DFT results

Within HSE06, SnAlNaP2 in R3m, no. 160 is found to have a calculated least direct gap of 2.56 eV. The (0001) surface of Ti15S28 in R32 was studied in r2SCAN+rVV10, where its work function equals 5.7 eV. Within r2SCAN, the (110) surface of YBa2Na2B3N6 in Fmmm, no. 69 is found to have a surface energy of 0.9 J/m2. Within r2SCAN+rVV10, Bi2Mg2Ba in P-3m1, no. 164 is found to have a density of 5.93 g/cm³, an energy above competing phases of -99 meV/atom and a cohesive energy of 2.98 eV/atom. In the lab, it shows a density of 5.95 g/cm³ (Al2CaSi2 type, X-ray density). CsCd2F5·2H2O in Immm was studied in r2SCAN+rVV10, where its density equals 4.79 g/cm³ and its cohesive energy equals 3.61 eV/atom. Within the study of a defect (r2SCAN, against HSE06's band edges, with one trapped carrier's self-interaction removed), a N_O center in GaSc2Cu3O6 in P6_3/mcm, no. 193 is found to have a defect's formation energy in mid-gap, under the growth that favours it of 2.98 eV. Within r2SCAN+rVV10, In2Se3 in R3m, no. 160 is found to have a formation energy of -0.7 eV/atom. Experiment gives it a formation enthalpy of -275.8 kJ/mol (recommended value from an assessment of experiments). Within HSE06, IrNa2N in Cmcm, no. 63 is found to have a calculated least direct gap of 0.31 eV and a calculated band gap with spin-orbit coupling of 0.33 eV. MgLaBaAsO6 in P4_2/mmc, no. 131 was studied in r2SCAN, where its energy above competing phases equals 62 meV/atom. Within r2SCAN, Ni14TiSi in C2/m, no. 12 is found to have a volume of 11 Å³/atom. RbInO2 in Pbca was studied in an optimally tuned hybrid with spin-orbit coupling, where its calculated band gap equals 4.2 eV. The (001) surface of Mg2Rh2PtBi in P4/nmm was studied in r2SCAN (remark: on (001), S nearest to Bi, H to Rh), where its barrier to splitting gaseous H2S in r2SCAN equals 0.76 eV, its barrier to splitting adsorbed H2S in r2SCAN equals 0.89 eV and its transition-state energy for splitting H2S in r2SCAN equals 0.76 eV. Within r2SCAN, the (110) surface of Fe4SiBi2 in I4/mcm, no. 140 is found to have a surface energy of 0.3 J/m2. Within r2SCAN+rVV10, against HSE06's band edges, a S_Cl center in Tl3KCl4 in Im-3m, no. 229 is found to have a dopant acceptor level above the valence-band top of 0.96 eV and a defect's deepest level, from the nearer band edge of 0.96 eV. Within HSE06, Rb8Zn8Mo12O47(O2) in P1 is found to have a calculated least direct gap of 4.79 eV and a calculated band gap with spin-orbit coupling of 4.79 eV. Within r2SCAN+rVV10, As2Te3 in P2_1/c, no. 14 is found to have a net magnetic moment of 0.0 μB/atom. The (001) surface of Mn17Ge3As4 in P4mm was studied in r2SCAN, where its surface energy equals 0.9 J/m2. Within r2SCAN+U, Al2CuO4 in I4_1/amd, no. 141 is found to have a net magnetic moment of 0.0 μB/atom. Within HSE06, TaZnLaBaO6 in P2_1, no. 4 is found to have a net magnetic moment of 0.0 μB/atom. Within r2SCAN, the (010) surface of Ru3As2P in Pnma, no. 62 (remark: on (010), O next to Ru, H to As) is found to have a barrier to splitting gaseous H2O in r2SCAN of 0.64 eV, a barrier to splitting adsorbed H2O in r2SCAN of 1.10 eV, a transition-state energy for splitting H2O in r2SCAN of 0.64 eV and an energy of H2O's fragments side by side in r2SCAN of 0.15 eV. The (001) surface of Ni2AcB2 in I4/mmm, no. 139 (ISPIN = 1) was studied in PBEsol, where its work function equals 2.1 eV. Within RPBE, the (0001) surface of Ni2Te3 in R-3c, no. 167 (slab: large) is found to have an adsorption energy of H by RPBE of 0.66 eV, an adsorption energy of OOH by RPBE of 4.34 eV and an adsorption energy of H less that of OOH by RPBE of -3.68 eV. The (0001) surface of In4Hf8N5 in R-3m, no. 166 was studied in r2SCAN, where its surface energy equals 0.8 J/m2. Within r2SCAN, Al2BeThYSi3 in P3m1, no. 156 is found to have a volume of 20 Å³/atom. BN in R3m, no. 160 was studied in r2SCAN+rVV10, where its formation energy equals -1.4 eV/atom. Experiment gives BN (phase not stated) a formation enthalpy of -254.4 kJ/mol (298 K). Within r2SCAN+rVV10, SnV2Br6 in C2/m is found to have a net magnetic moment of 0.0 μB/atom. Within r2SCAN+rVV10, Bi17CmSb6Se36 in Pm, no. 6 is found to have a density of 6.98 g/cm³, an energy above competing phases of 26 meV/atom and a cohesive energy of 3.13 eV/atom. Sn2Sc9N8 in P-3m1, no. 164 was studied in r2SCAN, where its net magnetic moment equals 0.0 μB/atom. Within HSE06, Cd2PI in I-42d, no. 122 is found to have a calculated band gap of 2.0 eV. Within r2SCAN, GaZn2PN4 in Pm, no. 6 is found to have a shear modulus of 107 GPa and a Young's modulus of 272 GPa. The (101) surface of Al2TmGe2 in P4/nmm, no. 129 was studied in r2SCAN, where its surface energy equals 0.5 J/m2. Within r2SCAN+U, MnAgF6 in P-1, no. 2 is found to have a volume of 13 Å³/atom.